DFT results

HSE run on TlAgI2 (#140), at 3 GPa finished: cell length a = 8.115 Å, c-axis lattice parameter = 7.543 Å, density ρ = 7.570 g/cm^3, average nearest-neighbour interatomic distance = 3.011 Å, shortest Tl–neighbor distance in the first coordination shell = 3.512 Å, longest center-to-vertex distance in the Tl coordination polyhedron = 4.057 Å; vs experiment: TlAgI2 (I4/mcm) at ambient pressure: a = 8.35, c = 7.66 Å (300 K, X-ray diffraction)
r²SCAN run on Si-III, at 4.5 GPa finished: cell length a = 6.546 Å, density ρ = 2.660 g/cm^3, average nearest-neighbour interatomic distance = 2.306 Å, shortest Si–neighbor distance in the first coordination shell = 2.306 Å, longest center-to-vertex distance in the Si coordination polyhedron = 2.354 Å, change in cell volume = -4.311 %; vs experiment: Si (BC8, Ia-3): a = 6.64 Å (phase formed at high pressure); Si (Si-III (gamma), cubic, Ia-3): density 2.559 g/cm³ (metastable, after pressure release)
r²SCAN run on CaKAs (#129) finished: cell length a = 5.104 Å, c-axis lattice parameter = 7.673 Å, density ρ = 2.560 g/cm^3, average nearest-neighbour interatomic distance = 3.069 Å, mean bond length at the As site for 5-fold coordination = 3.021 Å
GGA-PBEsol run on Al2Co2Ti (#139) finished: cell length a = 2.751 Å, c-axis lattice parameter = 17.17 Å, density ρ = 5.617 g/cm^3, average nearest-neighbour interatomic distance = 2.500 Å, shortest Co–neighbor distance in the first coordination shell = 2.397 Å, longest center-to-vertex distance in the Co coordination polyhedron = 2.937 Å
HSE06+D3 run on SbF3 (Ama2) finished: cell length a = 7.066 Å, length of lattice vector b = 7.455 Å, density ρ = 4.495 g/cm^3, average nearest-neighbour interatomic distance = 1.967 Å; vs experiment: a = 7.26, b = 7.46, c = 4.95 Å (single crystal, single-crystal diffraction, on the paper's own axes), density 4.379 g/cm³ (orthorhombic, 294 K)
r²SCAN run on NiRuBaO6 (#149) finished: cell length a = 5.068 Å, c-axis lattice parameter = 5.611 Å, density ρ = 5.231 g/cm^3, average nearest-neighbour interatomic distance = 1.952 Å
r²SCAN run on MoV4 (#166), at 16 GPa finished: cell length a = 4.156 Å, c-axis lattice parameter = 12.82 Å, density ρ = 7.784 g/cm^3, average nearest-neighbour interatomic distance = 2.528 Å, shortest V–neighbor distance in the first coordination shell = 2.518 Å, longest center-to-vertex distance in the V coordination polyhedron = 2.973 Å
r²SCAN run on ZrTi4N4 (#87), biaxial ε∥ = -4.5%, (001) plane finished: cell length a = 6.565 Å, c-axis lattice parameter = 4.381 Å, density ρ = 5.958 g/cm^3, average nearest-neighbour interatomic distance = 2.024 Å, shortest Ti–neighbor distance in the first coordination shell = 2.008 Å, longest center-to-vertex distance in the Ti coordination polyhedron = 2.190 Å
r²SCAN run on Hg2CdTe3 (#119) finished: cell length a = 4.651 Å, c-axis lattice parameter = 19.65 Å, density ρ = 7.003 g/cm^3, average nearest-neighbour interatomic distance = 2.842 Å
r2SCAN+D3(BJ) run on 1T-HfS2 (P-3m1), +1% uniaxial strain along [1-100] finished: cell length a = 3.645 Å, c-axis lattice parameter = 5.854 Å, density ρ = 6.015 g/cm^3, average nearest-neighbour interatomic distance = 2.535 Å, shortest S–neighbor distance in the first coordination shell = 2.535 Å, longest center-to-vertex distance in the S coordination polyhedron = 2.543 Å; vs experiment: unstrained HfS2 (1T, P-3m1): a = 3.63 Å; unstrained HfS2 (P-3m1): density 6.03 g/cm³
r²SCAN run on AgPdSrBa (#38), biaxial ε∥ = -1%, (001) plane finished: cell length a = 4.725 Å, length of lattice vector b = 4.395 Å, c-axis lattice parameter = 11.94 Å, density ρ = 5.884 g/cm^3, average nearest-neighbour interatomic distance = 3.085 Å, shortest Sr–neighbor distance in the first coordination shell = 3.244 Å
HSE06+D3 run on ordered Sr0.5Ca0.5I2 (#10), biaxial ε∥ = -2%, (100) plane finished: cell length a = 7.263 Å, length of lattice vector b = 4.555 Å, c-axis lattice parameter = 7.921 Å, density ρ = 4.026 g/cm^3, average nearest-neighbour interatomic distance = 3.161 Å, shortest I–neighbor distance in the first coordination shell = 3.140 Å